Simulation summary

| Compound | Symmetry | System | Method | Remark | Highest zone-center phonon frequency [cm-1] | observed |
|---|---|---|---|---|---|---|
| Fe2CoMn | R-3m | - | MEAM (force field) | without LO-TO splitting | 287 | - |
| Cd3Nb2As4 | No. 215 | - | MACE-MPA-0 (machine-learned potential) | without LO-TO splitting | 169 | - |
| wurtzite cadmium sulfide | No. 186 | - | optB88-vdW | without LO-TO splitting | 290 | CdS (F-43m): highest zone-centre phonon 246 cm⁻¹ (film, 4.1 nm, 100 K, in situ resonant Raman) |
| ordered Pt2Ge0.5Sn0.5 | No. 187 | - | PET-MAD-S 1.6 (machine-learned potential) | without LO-TO splitting | 221 | - |
| Al2Ga5SbAs6 | No. 160 | - | GFN1-xTB (tight binding) | without LO-TO splitting | 381 | - |
| silver chromium disulfide | No. 160 | - | PBE | without LO-TO splitting | 362 | - |
| ZrAl2CaO6 | No. 155 | - | MACE-MPA-0 (machine-learned potential) | without LO-TO splitting | 767 | - |
| Al3Mn | No. 221 | - | PBEsol | without LO-TO splitting | 385 | - |
| ordered ZrS1.5Se0.5 | No. 164 | - | GFN1-xTB (tight binding) | doubtful: it relaxed to a cell whose proportions differ from the given one's by over 8%; without LO-TO splitting | 340 | - |
| Ga2AlP2Sb | P3m1 | - | r²SCAN+rVV10 | without LO-TO splitting | 431 | - |
| PdCs2F6 | No. 225 | - | PET-MAD-S 1.6+D3(BJ) (machine-learned potential) | without LO-TO splitting | 592 | - |
| IrPt | R-3m | +3% biaxial strain in the (10-10) plane | MACE-MPA-0 (machine-learned potential) | without LO-TO splitting | 152 | - |